Computed values

- ordered ZnSe0.5S0.5 (P-4m2): PET-OMAD-S (machine-learned potential) K_0 69 GPa
- N3Na (R-3m), initial space group R3m: r2SCAN meta-GGA calculated density 1.902 g/cm3, mean nearest-neighbour (NN) spacing 1.505 Å, lattice parameter a 3.589 Å, unit-cell edge length c 15.26 Å, minimum distance from Na to any other atom 2.481 Å; vs lab value: density = 1.846 g/cm³ (hexagonal, 293 K), a = 3.63, c = 15.2 Å (NaHF2 type, hexagonal axes)
- CsCl-type RuTi: DFT (PBEsol) calculated density 8.749 g/cm3, mean nearest-neighbour (NN) spacing 2.638 Å, lattice parameter a 3.046 Å, average nearest-neighbor distance at the 8-coordinate Ti site 2.638 Å; vs lab value: a = 3.06 Å
- w-BN: DFT (PBE) mean atomic volume 6.0 Å^3/atom; vs lab value: BN (F-43m): volume = 5.91 Å³/atom (diffraction)
- δ′-NbN (P63/mmc): PET-OMat-S (machine-learned potential) min. optical phonon freq. at Γ (imag. as negative) 183.2 cm^-1
- TiAgAl2 (I-4m2): SevenNet-0 (machine-learned potential) min. optical phonon freq. at Γ (imag. as negative) 111.5 cm^-1
- Al2BP3 (I-4m2), [100] axis strained uniaxially by +0.5%: HSE06 hybrid DFT calculated band gap 1.56 eV
- AuCuGe2 (P-3m1): DFT (PBEsol) intrinsic resistivity at 300 K 16.0 μΩ cm
- C54 TiSi2 (Fddd), at 2 GPa: DFT (PBE) mean atomic volume 14.0 Å^3/atom; vs lab value: TiSi2 (Fddd) at ambient pressure: volume = 14.14 Å³/atom (diffraction)
- AuCd-type IrMo: DFT (PBEsol) lattice parameter a 4.414 Å, b 2.747 Å, unit-cell edge length c 4.798 Å, calculated density 16.45 g/cm3, mean nearest-neighbour (NN) spacing 2.703 Å; vs lab value: a = 4.429, b = 2.752, c = 4.804 Å (polycrystal, X-ray powder diffraction, on the paper's own axes)
- beta-AgLi (Pm-3m), ε_biax = +2% in the (110) plane: DFT (PBEsol) calculated density 6.239 g/cm3, mean nearest-neighbour (NN) spacing 2.673 Å, shortest Li–X distance (X in the first shell) 2.673 Å, d_max from Li to its first coordination shell 2.743 Å, strain perpendicular to the (110) plane -1.920 %; vs lab value: unstrained AgLi (CsCl type, Pm-3m): density = 5.99 g/cm³
- ordered Mg0.5Zn0.5Se (R-3m): DFT (PBEsol) elastic stiffness constant C33 132.9 GPa, elastic stiffness constant C44 33.23 GPa, ν_H 0.292, polycrystalline longitudinal elastic wave velocity v_l 4.742 km/s, aggregate shear-wave velocity V_S 2.568 km/s, θ_D from the mean sound velocity 318.1 K
- TiP-type AsZr (P6_3/mmc), ε_biax = +1.2% in the (0001) plane: r2SCAN meta-GGA calculated band gap 0.00 eV; vs lab value: unstrained AsZr (P63/mmc): band gap = 0 eV (metallic, no gap)
- C2SiTi (P-4m2): DFT (PBEsol) K_0 192 GPa
- cubic Rb2S, ε_biax = -1.6% in the (001) plane: PBE+D3(BJ) mean atomic volume 37.4 Å^3/atom; vs lab value: unstrained Rb2S (Fm-3m): volume = 37.31 Å³/atom (diffraction)
- B3 BeSe, [111] axis strained uniaxially by -1.5%: DFT-LDA strain energy E_s 2.094 meV per atom, σ_uniaxial (tensile > 0) -2.525 GPa